SrMg2Bi2 (P-3m1), +2.4% uniaxial strain along [11-20]
functional: LAK
calculated band-gap energy: 0.50 eV

SiGeO4 (P21/c), (001)-plane biaxial strain: +1.5%
functional: r2SCAN
calculated band-gap energy: 3.67 eV

ScCu2InO4 (P-3m1), (0001)-plane biaxial strain: -1%
functional: PBEsol
calculated band-gap energy: 0.73 eV

zincblende cadmium(II) telluride (F-43m)
functional: PBE0
calculated band-gap energy: 1.97 eV
measured: band gap = 1.44 eV (298 K)

AgPb3 (Pm-3m), lattice parameters set to AgSb3 values
functional: r2SCAN+D3(BJ)
calculated band-gap energy: 0.00 eV

bismuth orthotantalate (BiTaO4) (I41/amd), uniaxially strained by -3% along [001]
functional: PBE0@PBE
calculated band-gap energy: 4.69 eV
measured: unstrained BiTaO4 (P-1): band gap = 2.77 eV (powder, UV-visible diffuse reflectance)

MgZn2O3 (Cmc21), -1.6% uniaxial strain along [010]
functional: HSE06@PBE
calculated band-gap energy: 3.11 eV
measured: MgZn2O3 (alloy, P63mc): band gap = 3.99 eV (film, optical transmission)

B3Al3N4P2 (Cm)
functional: PBEsol
calculated band-gap energy: 1.08 eV